Compound & Symmetry & Case & expt. & Functional & Remark & Result \\
\hline
monoclinic In$_2$GaSb$_3$ & C2/m & ordered C2/m structure & - & rev-vdW-DF2 & doubtful: it includes the strain energy of another functional's geometry & enthalpy of formation 0.05 eV/atom \\
hexagonal PdTe & P6$_3$mc & - & PdTe (P63/mmc): volume = 21.17 Å³/atom (diffraction) & HSEsol & doubtful: it relaxed to a cell whose proportions differ from the given one's by over 8% & mean atomic volume 24.0 Å^3/atom \\
TaOBr3 & Aem2 & - & - & MS1 & doubtful: the result may have an error that comes from the set-up or the analysis & conduction-band effective mass 1.83 m_0 \\
rhombohedral RuCo$_4$NiPt$_2$ & R$\bar{3}$m & - & - & PET-OMat-S (machine-learned potential) & - & enthalpy of formation 0.15 eV/atom \\
cubic Pt$_7$Co & Fm$\bar{3}$m & - & - & PET-OMat-S (machine-learned potential) & without LO-TO splitting & top zone-centre optical mode 194 cm^-1 \\
orthorhombic AgFe$_2$SbTe$_4$ & Aem2 & (001) biaxial strain, ε = +1.2% & - & hybrid DFT (HSE06) & doubtful & calculated bandgap energy 0.25 eV \\
Zn6SSeTe4 & Cm & - & - & HISS+SOC & - & calculated bandgap energy 2.20 eV \\
monoclinic LiCuAlGaSe$_4$ & C2 & - & - & hybrid DFT (HSE06) & - & calculated bandgap energy 1.99 eV \\
orthorhombic IrCr$_2$PO$_8$ & Cmmm & - & - & MACE-MPA-0 (machine-learned potential) & - & frequency of the lowest Γ-point optical mode (negative values denote imaginary frequencies) 128.7 cm^-1 \\
TlInSe & C2/m & - & - & DFT-PBEsol & - & enthalpy of formation -0.30 eV/atom \\
Ta2Ni3PdAu2 & Ibam & Ibam order with 50% unlike pairs & - & HISS & - & calculated bandgap energy 0.00 eV \\
triclinic C$_4$H$_4$Cl$_2$ & P$\bar{1}$ & at 3 GPa & - & HSE06+D3 & - & maximum distance from H to its first-shell neighbors 1.082 Å; relative change in volume ΔV/V$_0$ -18.72 % \\
Mo4HfSiN2 & P-6m2 & - & - & DFT-PBEsol & without LO-TO splitting & top zone-centre optical mode 484 cm^-1 \\
C12H8AgN5Se3 & C2 & - & - & r2SCAN+D3(BJ) & - & mean atomic volume 12.8 Å^3/atom \\
orthorhombic FeNi & Pmma & - & - & DFT-PBEsol & - & m$_L$ (most magnetic element) 0.052 μ_B \\
trigonal ordered GaSe$_{0.625}$S$_{0.375}$ & P3m1 & - & - & evGW0@PBEsol & - & calculated bandgap energy 2.21 eV \\
WAs & P4/nmm & on the lattice of WSi & - & hybrid DFT (HSE06) & - & near-Fermi-level density of states (DOS, window half-width ≈ 0.2 eV) 0.310 states/eV per atom; Fermi velocity averaged over the Fermi surface 8.862 10⁵ m/s \\
orthorhombic K$_2$SiAs$_2$ & Ibam & - & - & PBEsol+D3 & doubtful: it includes the strain energy of another functional's geometry & enthalpy of formation -0.45 eV/atom \\
tetragonal AgAlSe$_2$ & P$\bar{4}$m2 & (001) biaxial strain, ε = +3% & unstrained AgAlSe2 (I-42d): volume = 23.83 Å³/atom (diffraction) & DFT-PBEsol & - & mean atomic volume 24.6 Å^3/atom \\
Ba2SnTe3 & P-3m1 & - & - & rVV10 & - & calculated minimum direct band gap 1.338 eV \\
tetragonal Pu$_2$SOCl$_2$ & P$\bar{4}$m2 & - & - & hybrid DFT (HSE06) & doubtful & calculated bandgap energy 2.34 eV \\
tetragonal Rb$_2$HgSnSe$_4$ & I$\bar{4}$2m & - & - & DFT (r2SCAN) & - & hole effective mass (harmonic mean over directions) 0.772 m_0; Hill shear modulus 11.78 GPa; isotropic Young's modulus in the Voigt–Reuss–Hill (VRH) scheme 29.82 GPa; stiffness matrix element C11 36.66 GPa; stiffness matrix element C12 11.18 GPa \\
trigonal Nb$_2$Re$_2$S$_5$Te$_3$ & P3m1 & (0001)-plane biaxial strain: +2%, cell clamped out of plane & - & r2SCAN+D3(BJ) & - & near-Fermi-level density of states (DOS, window half-width ≈ 0.4 eV) 0.729 states/eV per atom; energy relative to the unstrained structure 6.997 meV/atom; average in-plane stress (σ$_{xx}$ + σ$_{yy}$)/2 (tensile > 0) 2.529 GPa \\
Ba1 Bi4 Ca1 In2 & Imma & - & - & DFT (r2SCAN) & - & density 7.731 g/cm^3; average nearest-neighbor distance ⟨d$_{NN}$⟩ 3.198 Å; cell parameter a 7.066 Å; cell parameter along the b axis 7.178 Å; lattice parameter c 21.05 Å; average of the 8 shortest interatomic distances from the In site 3.338 Å \\
BaSb2O6 & C2/c & - & - & DFT (r2SCAN) & - & calculated bandgap energy 3.11 eV \\
orthorhombic ordered TaGa$_{0.75}$Al$_{0.25}$ & Pmm2 & - & - & DFT (r2SCAN) & - & near-Fermi-level density of states (DOS, window half-width ≈ 0.2 eV) 0.223 states/eV per atom \\
rhombohedral Mg$_2$ScBiO$_6$ & R3 & - & - & MS0 & - & hole effective mass (harmonic mean over directions) 2.429 m_0 \\
stannite-type CuMn2InSe4 & I-42m & +1% uniaxial strain along [110] & - & vdW-DF-C09 & - & maximum spin magnetic moment on a single atom 4.440 μ_B \\
LaPd4Al3 & C2/m & -2% biaxial strain in the (0001) plane & - & hybrid DFT (HSE06) & - & near-Fermi-level density of states (DOS, window half-width ≈ 0.2 eV) 0.373 states/eV per atom \\
orthorhombic Cu$_2$CdSnSe$_3$Te & Amm2 & - & - & PET-OMAD-S (machine-learned potential) & - & mean atomic volume 25.3 Å^3/atom \\
orthorhombic LaY$_3$As$_4$ & Cmmm & - & - & PET-OMat-S (machine-learned potential) & - & Hill shear modulus 43.92 GPa; isotropic Young's modulus in the Voigt–Reuss–Hill (VRH) scheme 108.9 GPa; ν$_H$ 0.239; polycrystalline P-wave velocity 4.771 km s⁻¹; speed of sound (shear waves, polycrystal) 2.793 km s⁻¹; θ$_D$ from the mean sound velocity 311.2 K \\
triclinic Ag$_3$AuSb$_4$Te$_4$ & P1 & ordered Cm structure & - & mBEEF & - & near-Fermi-level density of states (DOS, window half-width ≈ 0.4 eV) 0.290 states/eV per atom \\